- TiSe2 (P63mc): OFR2 D(E) averaged from about 0.2 eV below to about 0.2 eV above EF 0.297 states/eV per atom
- SrAg2GaSi (I4mm, tetragonal): DFT-PBEsol D(E) averaged from about 0.2 eV below to about 0.2 eV above EF 0.382 states/eV per atom, arithmetic mean of the Voigt and Reuss shear moduli 33.93 GPa, VRH Young's modulus 88.33 GPa, C11 130.5 GPa, C12 24.67 GPa, C13 60.45 GPa
- BaY (P-3m1, trigonal): DFT-HSE06 D(E) averaged from about 0.2 eV below to about 0.2 eV above EF 1.202 states/eV per atom
- Ba2MnZn2As2O2 (I4/mmm, tetragonal): r²SCAN+rVV10 D(E) averaged from about 0.2 eV below to about 0.2 eV above EF 0.054 states/eV per atom, near-EF spin polarization 42.36 %, largest on-site spin moment 4.162 Bohr magnetons
- CuAl2 (Immm): DFT-PBEsol D(E) averaged from about 0.2 eV below to about 0.2 eV above EF 0.339 states/eV per atom, Fermi-surface average of vF 10.81 10⁵ m/s, arithmetic mean of the Voigt and Reuss shear moduli 34.32 GPa, VRH Young's modulus 92.89 GPa, Poisson's ratio (Hill) 0.353, speed of sound (longitudinal, polycrystalline) 5.767 km/s [lab value: CuAl2 (I4/mcm): shear modulus = 41.4 GPa (4.2 K, ultrasonic pulse-echo), Poisson's ratio = 0.34 (4.2 K, ultrasonic pulse-echo); CuAl2 (theta phase, I4/mcm): Young's modulus = 109.9 GPa (4.2 K, pulse-echo-overlap ultrasound)]
- TaZrTi2N4 (Pmm2, orthorhombic): mBEEF D(E) averaged from about 0.2 eV below to about 0.2 eV above EF 0.425 states/eV per atom
- LuCu4In (F-43m, cubic), +3.6% biaxial strain in the (001) plane, other dimensions held: DFT-HSE06 D(E) averaged from about 0.2 eV below to about 0.2 eV above EF 0.110 states/eV per atom, E(ε) − E(0) 26.58 meV atom⁻¹, mean biaxial stress (tension positive) 7.021 GPa
- NbMo2CrO6 (R3, rhombohedral): r²SCAN+rVV10 (remark: doubtful) D(E) averaged from about 0.2 eV below to about 0.2 eV above EF 0.174 states/eV per atom, near-EF spin polarization -99.36 %, largest on-site spin moment 2.326 Bohr magnetons
- LaCu2Ga3 (P6/mmm, hexagonal), +1.6% biaxial strain in the (10-10) plane, other dimensions held: DFT-HSE06 D(E) averaged from about 0.2 eV below to about 0.2 eV above EF 0.247 states/eV per atom, E(ε) − E(0) 5.535 meV atom⁻¹, mean biaxial stress (tension positive) 3.137 GPa
- W4Ag (I4/mmm, tetragonal): LDA (VWN) D(E) averaged from about 0.2 eV below to about 0.2 eV above EF 0.898 states/eV per atom
- In2Bi2S5 (P-3m1, trigonal), on the lattice of In2Bi2Se5: r²SCAN+D4 D(E) averaged from about 0.2 eV below to about 0.2 eV above EF 0.235 states/eV per atom
- HfW2VC4 (P4/mmm, tetragonal): WC D(E) averaged from about 0.2 eV below to about 0.2 eV above EF 0.458 states/eV per atom
- B2 PdIn, +2.25% uniaxial strain along [111]: SOGGA D(E) averaged from about 0.2 eV below to about 0.2 eV above EF 0.340 states/eV per atom, Fermi-surface average of vF 10.21 10⁵ m/s, E(ε) − E(0) 3.941 meV atom⁻¹, σ_uniaxial (tensile > 0) 3.519 GPa
- Na2AuF (R-3m, rhombohedral): DFT-HSE06 D(E) averaged from about 0.2 eV below to about 0.2 eV above EF 0.142 states/eV per atom
- TiTa5Pt2 (P-4m2, tetragonal): LAK D(E) averaged from about 0.2 eV below to about 0.2 eV above EF 0.737 states/eV per atom
- Al4N3As (R-3m): DFT-HSE06 D(E) averaged from about 0.2 eV below to about 0.2 eV above EF 0.108 states/eV per atom
- Li3Ru (P63/mmc, hexagonal): DFT-PBEsol D(E) averaged from about 0.2 eV below to about 0.2 eV above EF 0.904 states/eV per atom, near-EF spin polarization -34.61 %, largest on-site spin moment 0.619 Bohr magnetons
- AuCd2GaO4 (I-42m, tetragonal): optB86b-vdW D(E) averaged from about 0.2 eV below to about 0.2 eV above EF 0.331 states/eV per atom
- WPd4 (R-3m, rhombohedral): HISS D(E) averaged from about 0.2 eV below to about 0.2 eV above EF 0.687 states/eV per atom
- Si2CGe (Pmm2), -2.25% uniaxial strain along [010], other dimensions held: DFT (LDA) D(E) averaged from about 0.2 eV below to about 0.2 eV above EF 0.185 states/eV per atom, Fermi-surface average of vF 5.306 10⁵ m/s
- Hf3C2N (P-3m1, trigonal), +3.6% shear strain between [0001] and [1-100]: DFT-HSE06 D(E) averaged from about 0.2 eV below to about 0.2 eV above EF 0.128 states/eV per atom, E(ε) − E(0) 10.61 meV atom⁻¹, shear stress τ 7.775 GPa
- FeRh3Al2 (P4/mmm), -3% uniaxial strain along [100]: HISS D(E) averaged from about 0.2 eV below to about 0.2 eV above EF 0.159 states/eV per atom, near-EF spin polarization -30.62 %, largest on-site spin moment 3.600 Bohr magnetons, E(ε) − E(0) -3.332 meV atom⁻¹, σ_uniaxial (tensile > 0) -7.098 GPa
- AgLa2Y (P4/mmm, tetragonal): DFT-HSE06 D(E) averaged from about 0.2 eV below to about 0.2 eV above EF 1.010 states/eV per atom, arithmetic mean of the Voigt and Reuss shear moduli 14.39 GPa, VRH Young's modulus 37.88 GPa, C11 72.10 GPa, C12 9.77 GPa, C13 23.48 GPa
- HfIr2Zn (Fm-3m, cubic): MS0 D(E) averaged from about 0.2 eV below to about 0.2 eV above EF 0.094 states/eV per atom
- HfNbCSn (P-6m2, hexagonal), on the lattice of VNbCSn: rev-vdW-DF2 D(E) averaged from about 0.2 eV below to about 0.2 eV above EF 0.545 states/eV per atom
- RuSi (Pnma): v2-sregTM D(E) averaged from about 0.2 eV below to about 0.2 eV above EF 0.674 states/eV per atom
- Si3C (Imm2, orthorhombic): DFT-PBEsol D(E) averaged from about 0.2 eV below to about 0.2 eV above EF 0.183 states/eV per atom
- GaAl3As2Bi2 (P3m1, trigonal): DFT-r2SCAN D(E) averaged from about 0.2 eV below to about 0.2 eV above EF 0.040 states/eV per atom
- PdZn2 (P-3m1, trigonal): DFT-HSE06 D(E) averaged from about 0.2 eV below to about 0.2 eV above EF 0.270 states/eV per atom, Fermi-surface average of vF 10.65 10⁵ m/s
- Ag3Rh (P63/mmc, hexagonal): r²SCAN+SOC (remark: doubtful: the average over energy may be far from the value at the Fermi level itself, and can even change the other way) D(E) averaged from about 0.2 eV below to about 0.2 eV above EF 0.775 states/eV per atom
- Nb2Ni (I4/mcm, tetragonal), +2.4% biaxial strain in the (100) plane, other dimensions held: DFT-r2SCAN D(E) averaged from about 0.2 eV below to about 0.2 eV above EF 1.125 states/eV per atom, E(ε) − E(0) 23.83 meV atom⁻¹, mean biaxial stress (tension positive) 9.671 GPa
- V2TaSi2 (P4/mbm, tetragonal): DFT (LDA) (remark: doubtful: the average over energy may be far from the value at the Fermi level itself, and can even change the other way) D(E) averaged from about 0.2 eV below to about 0.2 eV above EF 0.813 states/eV per atom